First-principles data

Crystal & Symmetry & Case & Functional & Calculated VBM–CBM gap [eV] & observed \\
\hline
SnIn₄Au₂ & I4mm, no. 107 & - & LDA & 0.00 & - \\
ordered Mg₀.₂₅Zn₀.₇₅O & Pm, no. 6 & - & GW (G0W0@PBE) & 2.59 & Mg0.25Zn0.75O (alloy, wurtzite, P63mc): band gap 3.8 eV (film, 300 K, optical absorption) \\
AlAuMg₂Te₄ & I4̄2m, no. 121 & - & WC & 1.15 & - \\
Cu & Fm-3m & - & HSE03 & 0.00 & band gap 0 eV (a metal, no gap) \\
Pb2CdS3 & Immm & - & HSE & 1.09 & - \\
strontium indate (SrIn₂O₄) & C2/m, no. 12 & in the SrBi₂O₄ lattice & r2SCAN0 & 2.83 & unstrained SrIn2O4 (tunnel structure, Pnma): band gap 3.6 eV \\
AuAgO₂ & Cmcm, no. 63 & - & r²SCAN & 0.00 & - \\
Zn₃P₂O₈ & P1̄, no. 2 & - & evGW0@PBEsol & 6.13 & - \\